First-principles data

formula; space group; case; theory; remark; result; expt.
GaSc3O6; R3; +1% biaxial strain in the (0001) plane; r2SCAN; -; "lattice constant a 5.315 Å; lattice constant c 13.94 Å; density 4.391 g/cm³; mean distance to the nearest neighbour 2.027 Å; shortest distance from Ga to its first shell of neighbours 1.971 Å; longest distance from Ga to its first shell of neighbours 2.106 Å"; -
Ta2Hf3Se8Te2; P3m1, #156; at 1.5 GPa; r2SCAN+D3(BJ); -; calculated band gap 0.0 eV; -
NbS2Cl2; C2/m, #12; -3.6% uniaxial strain along [001]; PBE+D3(BJ); doubtful; mean electron effective mass 1.38 m_e; -
SnGeSiS6; Cc; -; HSE06@PBE; -; calculated band gap 2.8 eV; -
CdAg3; P63/mmc, #194; +1% uniaxial strain along [11-20]; PBEsol; -; volume 17 Å³/atom; -
Pt3CoGeSi3; Pm, #6; +2% biaxial strain in the (010) plane; r2SCAN+rVV10; -; volume 15 Å³/atom; -
BaSrHf2O6; Pmm2; -; MACE-MPA-0 (machine-learned potential); -; lowest optical phonon at the zone centre (negative if imaginary) 19.15 cm⁻¹; -
Zr2Ag; I4/mmm; -; PBE; -; "density of states within about 0.2 eV of the Fermi level 0.634 states/eV per atom; mean Fermi velocity 4.150 10⁵ m/s"; -
Ge2P2Te; -; two-dimensional structure, +2.4% biaxial strain in its plane; r2SCAN+D3(BJ); -; "density of states within about 0.2 eV of the Fermi level 0.387 states/eV per atom; energy relative to the unstrained cell 13.70 meV/atom; mean in-plane stress, positive in tension 3.889 N/m"; -
GeSnO4; P21, #4; -; PBEsol; -; calculated band gap 2.5 eV; -
TiCaO3; P4mm, #99; -; MACE-MPA-0+D3(BJ) (machine-learned potential); doubtful: it relaxed to a cell whose proportions differ from the given one's by over 8%; volume 12 Å³/atom; TiCaO3 (Pnma): volume = 11.17 Å³/atom (diffraction)
W2InNaO8; P2, #3; -; MACE-MPA-0 (machine-learned potential); -; energy relative to the P2/c order with 0% unlike pairs 9.748 meV/atom; -
NbTaP2; Imm2, #44; -; PET-OMat-S (machine-learned potential); -; formation energy -1.0 eV/atom; -
NbZrSr2O6; I4/m, #87; -; PBE; -; "lattice constant a 5.764 Å; lattice constant c 8.286 Å; density 5.494 g/cm³; mean distance to the nearest neighbour 2.167 Å; shortest distance from O to its first shell of neighbours 2.034 Å; longest distance from O to its first shell of neighbours 2.109 Å"; -
NbVC2; P4/mmm, #123; -; PET-OMAD-S (machine-learned potential); -; bulk modulus 278 GPa; -
YLuSi2O7; C2; +1% uniaxial strain along [001]; PBEsol; -; "lattice constant a 6.764 Å; lattice constant b 8.815 Å; lattice constant c 4.773 Å; density 5.153 g/cm³; mean distance to the nearest neighbour 1.741 Å; shortest distance from Si to its first shell of neighbours 1.635 Å"; -
tetragonal ZrO2; -; -; GLLB-SC; -; calculated band gap 7.2 eV; band gap = 5.8 eV (tetragonal)
TiWO4; Cmmm, #65; -; PET-MAD-S 1.6 (machine-learned potential); -; lowest optical phonon at the zone centre (negative if imaginary) 107.7 cm⁻¹; -
HfGeSi2O8; C2, #5; -; LDA; -; calculated smallest direct gap 4.477 eV; -
cubic SrTiO3; Pm-3m; +4.5% biaxial strain in the (001) plane; PET-OMat-S (machine-learned potential); -; "energy relative to the unstrained cell 46.50 meV/atom; mean in-plane stress, positive in tension 12.29 GPa"; -
Co6WTa; P-6m2, #187; -; LDA; -; "lattice constant a 5.033 Å; lattice constant c 4.035 Å; density 13.48 g/cm³; mean distance to the nearest neighbour 2.433 Å; shortest distance from W to its first shell of neighbours 2.516 Å; longest distance from W to its first shell of neighbours 2.518 Å"; -
Ba2H3NO6; P-62m; +1.2% biaxial strain in the (0001) plane; HSE06@PBE; -; calculated smallest direct gap 4.588 eV; -
Mn3Co3Fe2; R-3m, #166; -; PBEsol; -; formation energy 0.1 eV/atom; -
RuCaO3; I4/mcm, #140; -; AM05; -; net magnetic moment 0.0 μB/atom; -